DFT results

crystal; symmetry; system; functional; remark; result; expt.
RbLiTa2O6; Fm-3m; -; GGA-PBEsol; without LO-TO splitting; maximum zone-center phonon frequency (no LO-TO splitting) 929 1/cm; -
ordered GeS0.5Se0.5; P21/m; -0.75% [010] uniaxial strain; rev-vdW-DF2; -; calculated minimum vertical band gap 1.037 eV; unstrained GeS0.5Se0.5 (alloy, Pnma): smallest direct gap = 1.38 eV (polarised absorption and photoreflectance)
MnFeC2O6; R-3; -; MACE-MPA-0 (machine-learned potential); -; "Voigt–Reuss–Hill shear modulus 35.60 GPa; isotropic Young's modulus in the Voigt–Reuss–Hill (VRH) scheme 95.53 GPa; elastic constant C11 179.0 GPa; elastic constant C12 92.99 GPa; elastic constant C13 62.71 GPa; elastic constant C33 131.4 GPa"; -
wurtzite InP; P63mc; +1.6% uniaxial strain along [1-100]; GFN1-xTB (tight binding); without LO-TO splitting; maximum zone-center phonon frequency (no LO-TO splitting) 334 1/cm; unstrained InP (zinc blende (B3), F-43m): highest zone-centre phonon = 306.9 cm⁻¹ (confocal micro-Raman)
VZr2CN2; Immm; -; PET-OMat-S (machine-learned potential); -; bulk modulus B_0 227 GPa; -
Hf2Mo2CN3; P-6m2; -; PET-MAD-S 1.6 (machine-learned potential); -; "Voigt–Reuss–Hill shear modulus 171.8 GPa; isotropic Young's modulus in the Voigt–Reuss–Hill (VRH) scheme 426.9 GPa; elastic constant C11 448.6 GPa; elastic constant C12 152.3 GPa; elastic constant C13 178.7 GPa; elastic constant C33 598.2 GPa"; -
ordered W0.25Mo0.75N; P-6m2; strained +3.38% in shear between [11-20] and [1-100]; GGA-PBE; -; "electronic DOS in a window of about ±0.2 eV centered on the Fermi energy 0.373 states/eV per atom; strain-induced change in total energy 7.433 meV atom⁻¹; τ 6.891 GPa"; -
TiCoSi; P-62m; -1.2% (11-20) biaxial strain; GGA-PBE; -; "electronic DOS in a window of about ±0.2 eV centered on the Fermi energy 0.783 states/eV per atom; strain-induced change in total energy 4.386 meV atom⁻¹; mean in-plane stress σ_∥ (positive = tensile) -4.238 GPa"; -
CuAlCr4S8; F-43m; -1.5% (001) biaxial strain; GGA-PBEsol; -; largest local spin magnetic moment μ_spin 3.023 Bohr magnetons; unstrained CuAlCr4S8 (F-43m): ordered moment = 2.2 μB (for Cr, 2 K, powder neutron diffraction)
SrZrPt2Bi2; R3m; -; GGA-PBE; -; "elastic constant C33 64.58 GPa; elastic constant C44 32.69 GPa"; -
BaSrTi2O6; P4/mmm; -1.5% [001] uniaxial strain; GGA-PBEsol; -; "unit-cell edge length a 3.956 Å; c-axis length 7.759 Å; volumetric mass density 5.697 g/cm^3; average distance from each atom to its closest neighbor 2.112 Å; minimum first-shell coordination distance d_min of Ba 2.797 Å; largest Ba–ligand distance in the first coordination shell 2.817 Å"; -
FeRhAl2; Fm-3m; -; r²SCAN; doubtful; electronic DOS in a window of about ±0.2 eV centered on the Fermi energy 0.433 states/eV per atom; -
scheelite-type HfGeO4; -; strained +4.5% in shear between [100] and [001]; r²SCAN; -; "average distance from each atom to its closest neighbor 1.831 Å; minimum first-shell coordination distance d_min of Hf 2.107 Å; largest Hf–ligand distance in the first coordination shell 2.312 Å"; -
Sn3PbGe4Si4; Cm; +0.5% [010] uniaxial strain; revTPSS; -; electronic DOS in a window of about ±0.4 eV centered on the Fermi energy 0.062 states/eV per atom; -
PbZnSSe; P3m1; -; GLLB-SC; -; effective mass of electrons 0.88 m0; -
KNaBi2Hf4O12; Pmm2; +1% (100) biaxial strain; GGA-PBEsol; doubtful; effective mass of electrons 0.52 m0; -
wurtzite GaAs; -; +2.4% equibiaxial strain in (0001), other strain components zero; LDA; -; frequency of the lowest Γ-point optical mode (negative values denote imaginary frequencies) 57.89 1/cm; -
ordered HfS1.25Se0.75; Cm; at p = 4 GPa; HSE; doubtful: the step to a band edge, which was taken from another method's bands, may not hold here; calculated minimum vertical band gap 0.991 eV; -
BeS2; Cccm; +4.5% (001) biaxial strain; GGA-PBEsol; -; frequency of the lowest Γ-point optical mode (negative values denote imaginary frequencies) 129.0 1/cm; -
RbAlO2; Fd-3m; -; GGA-PBEsol; -; atomic volume 16 Å^3/atom; volume = 15.47 Å³/atom (diffraction)
SrYIr4C4; F222; at p = 6 GPa; GGA-PBE; -; electronic DOS in a window of about ±0.2 eV centered on the Fermi energy 0.402 states/eV per atom; -
CoFe3B4; Pm; -3.6% equibiaxial strain in (010), other strain components zero; GGA-PBE; -; "average distance from each atom to its closest neighbor 1.919 Å; minimum first-shell coordination distance d_min of B 1.789 Å; largest B–ligand distance in the first coordination shell 1.795 Å"; -
Ba3HfPb2O9; Amm2; -; SevenNet-l3i5 (machine-learned potential); -; ΔE_f -2.3 eV per atom; -
LiI; Fm-3m; at p = 2 GPa; GGA-PBE; -; atomic volume 25 Å^3/atom; LiI (Fm-3m) at ambient pressure: volume = 27.00 Å³/atom (diffraction)